DFT results

Calculations on Sr3PbO4 [Pm-3m] with r2SCAN+rVV10 yield a theoretical density of 6.50 g cm⁻³, an energy relative to competing phases of 22 meV per atom and an atomisation energy per atom of 5.12 eV/atom.
Calculations on IrSiS [P21/c] with r2SCAN meta-GGA yield a ΔEf of -0.7 eV/atom.
Calculations on BaTiS3 [Cmc21] with r2SCAN meta-GGA yield an average volume per atom of 23 Å³ per atom. Measurements on BaTiS3 (P63/mmc) find a volume of 22.92 Å³/atom (diffraction).
Calculations on LiCu2VSe4 [P-42m] with r2SCAN meta-GGA yield a net magnetization of 0.0 μB/atom.